Computed values

| Formula | Symmetry | System | measured | Functional | Remark | Result |
|---|---|---|---|---|---|---|
| ordered Zr0.5Ti0.5O2 | P2/c | - | - | PBEsol | - | mean distance from Zr to its 6 nearest neighbours 2.071 Å |
| CoPd | R-3m | (10-10) facet, slab thickness = 4.6 Å | - | PBEsol | - | mean distance to the nearest neighbour 2.416 Å; distance between the film's outermost nuclei 3.469 Å; shortest distance between two atoms 2.326 Å |
| SnGe2O6 | C2/c | - | - | PBE | - | calculated band gap 2.24 eV |
| AsPS3 | P21/c | neutral S vacancy (site 3 of 3), 40-atom cell | - | B3LYP | - | calculated widest gap near the Fermi level 2.730 eV; calculated gap between filled and empty levels 2.730 eV |
| Cd2Zn2S3Te | P3m1 | (11-20) facet, slab thickness = 6.1 Å | - | r2SCAN | - | calculated smallest direct gap 2.289 eV |
| In3PAs2 | P3m1 | (11-20) facet, slab thickness = 8.5 Å | - | r2SCAN | - | ionization potential 5.24 eV |
| Cu3TaSe3S | R3m | - | - | LDA | doubtful: it includes the strain energy of another functional's geometry | energy of mixing from Cu3TaS4 and Cu3TaSe4 in the P-43m structure -3.595 meV/atom |
| MgC2 | I4/mmm | (001) surface, 11.2 Å film | - | r2SCAN | - | electron affinity 4.38 eV |
| Al2CO | P-6m2 | (11-20) facet, slab thickness = 6.9 Å | - | r2SCAN | - | electron affinity 2.66 eV |
| In2SSe2 | - | Pb(In) defect (next to 1 S and 3 Se) in a sheet, x_Pb = 12.5% | - | r2SCAN | doubtful | work function 6.05 eV |
| ordered Sn0.25Ge0.75 | R3m | As(Ge) defect (next to 1 Ge and 3 Sn), substitution level 1/21 | - | PBEsol | doubtful: it includes the strain energy of another functional's geometry | substitution energy 0.16 eV |
| AlInGaAs3 | P1 | - | - | PET-OMat-S+D3(BJ) (machine-learned potential) | - | shear modulus (Hill average) 32.67 GPa; Young's modulus (Hill average) 83.71 GPa; highest zone-centre vibration of the computed cell 352.9 cm⁻¹; energy of mixing from In2GaAs3 and Al2GaAs3 in the Cc structure 2.805 meV/atom; Poisson's ratio (Hill average) 0.281; Vickers hardness (empirical estimate) 4.932 GPa |
| ordered Ta0.5Nb0.5Al3 | C2/m | - | - | rev-vdW-DF2 | doubtful: it includes the strain energy of another functional's geometry | energy of formation -0.36 eV per atom |
| MgZn2S3 | R3m | (11-20) facet, slab thickness = 7.7 Å | - | PBEsol | - | surface energy 0.50 J/m² |
| ScIr3 | - | (111) thin film, around 9 angstroms thick, outermost scandium swapped out for lithium | - | PBEsol | - | density of states within about 0.2 eV of the Fermi level 0.998 states/eV per atom |
| α-quartz GeO2 | P3221 | (0001) facet, slab thickness = 5.8 Å | - | LDA | - | ionization potential 8.34 eV |
| CdAl2S4 | I41/amd | Bi(Cd) defect, substitution level 1/4 | CdAl2S4 (I-4): optical gap 3.94 eV (assuming a direct transition, at 85 K, from optical transmittance and reflectance, on a single crystal) | LDA | - | calculated widest gap near the Fermi level 0.916 eV; calculated gap between filled and empty levels 0.000 eV |
| ordered GeSe0.5Te0.5 | P3m1 | V(Ge)^{×} defect (site 4 of 6), 36 atoms per supercell, pure elements as reference | - | PBEsol | - | defect formation energy 0.46 eV |
| thenardite-type Ag2SO4 | - | (010) facet, slab thickness = 11.3 Å | - | PBEsol | - | surface energy 0.24 J/m² |
| ordered Ga0.5Al0.5N | P3m1 | - | - | PBE+D3(BJ) | - | calculated widest gap near the Fermi level 2.534 eV; calculated gap between filled and empty levels 2.534 eV |
| In2AlPAs2 | Cm | - | - | PET-MAD-S 1.6 (machine-learned potential) | - | volume 25.5 Å³ per atom |
| In2GaAlN4 | Cm | - | - | GFN1-xTB (tight binding) | - | volume 14.8 Å³ per atom |
| Mg5ZnO6 | Cmmm | (010) facet, slab thickness = 12.7 Å | - | PBE+D3(BJ) | - | electron affinity 1.76 eV |
| SnSi2O6 | C2 | - | - | PBE | - | lattice constant a 9.351 Å; lattice constant b 4.962 Å; lattice constant c 5.763 Å; density 3.364 g/cm³; mean distance to the nearest neighbour 1.676 Å; mean distance from Sn to its 4 nearest neighbours 1.947 Å |